{"formula": "InGa3SbP3", "sg": "R3m", "xc": "PBEsol+D3(BJ)-ATM", "calculated bandgap energy [eV]": 0.3}
{"formula": "HfWN2(10-10)", "sg": "P-3m1, #164", "case": "5.0-Å-thick slab", "xc": "GGA-PBE", "calculated bandgap energy [eV]": 0.0}
{"formula": "GeSi3", "sg": "Pmn21", "xc": "HSE06@PBE", "calculated bandgap energy [eV]": 1.1}
{"formula": "MnP-type nickel monosilicide(100)", "case": "5.1-Å-thick slab", "experiment": "bulk NiSi (Pnma): band gap = 0 eV (metallic, no gap)", "xc": "RPBE", "calculated bandgap energy [eV]": 0.0}
{"formula": "Y2BiO2(101)", "sg": "I4/mmm, #139", "case": "11.1-Å-thick slab", "experiment": "bulk Y2BiO2 (I4/mmm): band gap = 0 eV (a metal, no gap)", "xc": "LDA", "calculated bandgap energy [eV]": 0.0}
{"formula": "LiGaSi", "sg": "F-43m, #216", "xc": "HSE", "calculated bandgap energy [eV]": 0.6}
{"formula": "orthorhombic tridymite (silicon(IV) oxide)", "sg": "C2221, #20", "experiment": "SiO2 (phase not stated): band gap = 9.0 eV (indirect)", "xc": "GGA-PBE", "calculated bandgap energy [eV]": 5.5}
{"formula": "Ga2PAs(11-20)", "sg": "P3m1, #156", "case": "3.9-Å-thick slab", "experiment": "bulk Ga2PAs (alloy, F-43m): band gap = 2.0 eV (300 K)", "xc": "HSE06@PBE", "calculated bandgap energy [eV]": 2.6}
{"formula": "zincblende gallium monoarsenide(110)", "sg": "F-43m, #216", "case": "14.3-Å-thick slab", "experiment": "bulk GaAs (zincblende, F-43m): band gap = 1.42 eV (300 K, spectroscopic ellipsometry)", "xc": "r²SCAN", "calculated bandgap energy [eV]": 1.1}
{"formula": "Mo3S4SeTe", "sg": "Cm", "case": "sheet, 1 layer", "xc": "HSEsol", "calculated bandgap energy [eV]": 2.1}
{"formula": "beta-tin difluoride", "sg": "P212121, #19", "xc": "GGA-PBE", "calculated bandgap energy [eV]": 3.2}
{"formula": "InGaAl2Se6", "sg": "P1", "xc": "HSE", "calculated bandgap energy [eV]": 2.3}